MgCuPdAu in Pmmm, no. 47, cell parameters taken from MgPtPdAu by HSE => calculated band gap 0.00 eV
ZrTiAg2Si4 in P4mm by HSE03 => density of states within about 0.2 eV of the Fermi level 0.370 states/eV per atom
gallium(II) oxide in Immm, no. 71 by r²SCAN => mean electronic relative permittivity 4.475, long-wavelength refractive index (mean over directions) 2.115
Li2BaTiO4 in I-42m by rigid-ion Morse (force field) => elastic constant C44 21.35 GPa, Poisson's ratio (Hill average) 0.321, longitudinal speed of sound in a polycrystal 5.242 km/s, transverse speed of sound in a polycrystal 2.690 km/s, elastic Debye temperature 377.8 K
TeSeO$_{6}$ in R-3, no. 148 by HSE => calculated smallest direct gap 2.654 eV
CuGeF$_{6}$ in P-1, no. 2, -1% (001) biaxial strain by GGA-PBEsol => net moment 0.12 μB per atom
rhombohedral bismuth iron oxide, uniaxial strain ε = -1% along [0001] by TM => volume 12.2 Å³ per atom [experiment: unstrained BiFeO3 (R3c): volume 12.40 Å³/atom (10 K, diffraction)]
cristobalite-type germanium(IV) oxide in P4$_{1}$2$_{1}$2, no. 92, -1% (100) biaxial strain by HSE => calculated smallest direct gap 5.463 eV [experiment: unstrained GeO2 (rutile, P42/mnm): band gap 4.68 eV]
Al2AsP in C222 by HSE => calculated smallest direct gap 2.150 eV
hexagonal magnesium boronitride, -2% (0001) biaxial strain by GLLB-SC => calculated band gap 3.69 eV
Li$_{3}$BrI$_{2}$ in Imm2, no. 44 by PET-OMat-S+D3(BJ) (machine-learned potential) => volume 28.3 Å³ per atom
ZrZnAg$_{2}$ in I-4m2, no. 119 by GGA-PBEsol => lowest optical phonon at the zone centre (negative if imaginary) 125.9 cm⁻¹
BaLaAl$_{2}$Ge$_{2}$ in P-3m1, no. 164 by r²SCAN => energy of formation -0.67 eV per atom
ZrMoW4 in F-43m by LAK => volume 18.0 Å³ per atom
PdAuNiSn$_{2}$ in P3m1, no. 156, +0.5% (10-10) biaxial strain by MACE-MPA-0 (machine-learned potential) => lowest optical phonon at the zone centre (negative if imaginary) 55.64 cm⁻¹
SrCa$_{3}$S$_{4}$ in P4/mmm, no. 123 by GGA-PBEsol => hole mass (harmonic mean over directions) 0.478 m_e, shear modulus (Hill average) 39.45 GPa, Young's modulus (Hill average) 96.77 GPa, elastic constant C11 108.5 GPa, elastic constant C12 46.45 GPa
Cd$_{3}$Hg$_{2}$Te$_{5}$ in I-4m2, no. 119 by GGA-PBEsol => volume 34.4 Å³ per atom
AgCu2Ti in I-4m2 by r²SCAN => volume 14.1 Å³ per atom
LiCu$_{2}$Si in Fm-3m, no. 225 by PET-OMAD-S (machine-learned potential) (remark: without LO-TO splitting) => top optical phonon 440 cm⁻¹
YInCu in I4mm, no. 107 by PET-OMAD-S (machine-learned potential) => shear modulus (Hill average) 34.50 GPa, Young's modulus (Hill average) 88.77 GPa, elastic constant C11 95.80 GPa, elastic constant C12 50.43 GPa, elastic constant C13 53.94 GPa, elastic constant C33 119.8 GPa
Te$_{4}$As$_{3}$PI$_{4}$ in P3m1, no. 156, uniaxial strain ε = +2.4% along [1-100] by rVV10 => calculated smallest direct gap 0.844 eV
MoPt in Pmma, +1.2% shear strain between [010] and [001] by GGA-PBEsol => lowest optical phonon at the zone centre (negative if imaginary) 96.91 cm⁻¹
BaFCl in P-6m2, no. 187 by r²SCAN => calculated smallest direct gap 5.520 eV
Cu$_{2}$TiBr$_{6}$ in R-3, no. 148 by r2SCAN+rVV10 => shear modulus (Hill average) 10.56 GPa, Young's modulus (Hill average) 27.29 GPa, elastic constant C11 48.93 GPa, elastic constant C12 23.99 GPa, elastic constant C13 7.07 GPa
Cs$_{2}$SbF$_{5}$ in Cmcm, no. 63 by BEEF-vdW (remark: doubtful: it includes the strain energy of another functional's geometry) => energy of formation -2.77 eV per atom
BaSnZnSb$_{2}$ in Cmc2$_{1}$, no. 36 by BEEF-vdW => density of states within about 0.2 eV of the Fermi level 0.115 states/eV per atom
Ti$_{3}$MoAl$_{2}$C$_{2}$ in P3m1, no. 156 by HSE => energy of formation -0.73 eV per atom
InAlP2 in Pmm2 by PET-OMAD-S (machine-learned potential) => bulk modulus 74 GPa
BaCuSeF in P4/nmm by SG4 => energy of formation -2.02 eV per atom
Co2PrB2 in I4/mmm by PBEsol+U => density of states within about 0.4 eV of the Fermi level 0.419 states/eV per atom, spin polarisation near the Fermi level 3.78 %, largest spin moment on one atom 2.008 μB
Rb$_{2}$InLuS$_{4}$ in P2/m, no. 10 by r²SCAN => mean distance from the Lu site to its 6 nearest neighbours 2.709 Å
Mo$_{3}$Rh$_{2}$Pt in P-6m2, no. 187, cell parameters taken from Mo$_{3}$Rh$_{2}$Ni by GGA-PBEsol => calculated band gap 0.00 eV